BaCuN (P42/mmc), neutral Cu vacancy, 24-atom cell
functional: DFT-r2SCAN
theoretical energy gap between occupied and unoccupied states: 0.000 eV

Al6CuNiPt2 (No. 8)
functional: SevenNet-0 (machine-learned potential)
lowest ω_opt(Γ) (< 0 if imaginary): 74.01 cm^-1

Ta2NiO6 (No. 136), Mn substituting for Ni (Mn_Ni), 1 in 4
functional: SOGGA
remark: doubtful: the moment doesn't fit the electron count, so bands are partly filled on this k-mesh
theoretical maximum gap around the Fermi energy: 0.371 eV
theoretical energy gap between occupied and unoccupied states: 0.000 eV

(010) Al3Ga2P3Sb2 surface (No. 44), 10.1 Å film
functional: DFT-r2SCAN
EA: 4.38 eV

Al2NiCo5 (No. 38)
functional: N12
magnetization M: 0.75 μ_B/atom

Sc8C3O (No. 166), W substituting for Sc (W_Sc) (next to 3 C), 1 in 16
functional: DFT-HSE06
substitutional energy: 1.06 eV

Sn2GeS2Se4 (No. 12)
functional: HSE06+D3
volume per atom: 24.4 Å³/atom

TaScO4 (No. 10), ultrathin sheet, 2 layers
functional: rVV10
EA: 4.74 eV

HfTiNi2 (R-3m), (11-20) surface, 4.1 Å film
functional: DFT-r2SCAN
density of states within about 0.2 eV of the Fermi energy: 1.033 states/eV per atom

In2PdPt2Zr3Mg (No. 8)
functional: EV93
density of states within about 0.4 eV of the Fermi energy: 0.530 states/eV per atom

Zn3Hg3S4Se2 (No. 8), neutral Hg-on-Se antisite defect (Hg_Se) (next to 1 Hg and 3 Zn), 36-atom cell, from the pure elements
functional: DFT-HSE06
remark: doubtful: it includes the strain energy of another functional's geometry
E_form: 3.57 eV

AlNbO4 (P21212)
functional: DFT-PBEsol
volume per atom: 10.1 Å³/atom

Zn2AgCu3Si2Te8 (No. 5)
functional: SevenNet-l3i5 (machine-learned potential)
Hill-averaged shear modulus G_H: 18.75 GPa
E_VRH: 49.41 GPa
maximum phonon frequency at Γ (simulation cell): 324.1 cm^-1
energy of mixing ΔE_mix (reference states: Cu2ZnSiTe4 and Ag2ZnSiTe4, both in space group I-42m): 4.798 meV atom⁻¹
ν (Hill average): 0.317
polycrystalline longitudinal sound velocity: 3.542 km s⁻¹

Ni (Fm-3m)
functional: PET-OMat-S (machine-learned potential)
volume per atom: 10.8 Å³/atom
experiment: volume 10.94 Å³/atom (293 K, diffraction)

InRu4ScHf2 (No. 10)
functional: DFT-r2SCAN
density of states within about 0.4 eV of the Fermi energy: 0.576 states/eV per atom
energy of mixing ΔE_mix (reference states: Hf3Ru4In and Sc3Ru4In, both in space group R-3m): -15.01 meV atom⁻¹

Ba4N2FBr (No. 166), S substituting for N (S_N), 1 in 8
functional: DFT-PBEsol
remark: doubtful
total spin moment per cell: 0.329 Bohr magnetons
max. atomic spin moment m_s: 0.010 Bohr magnetons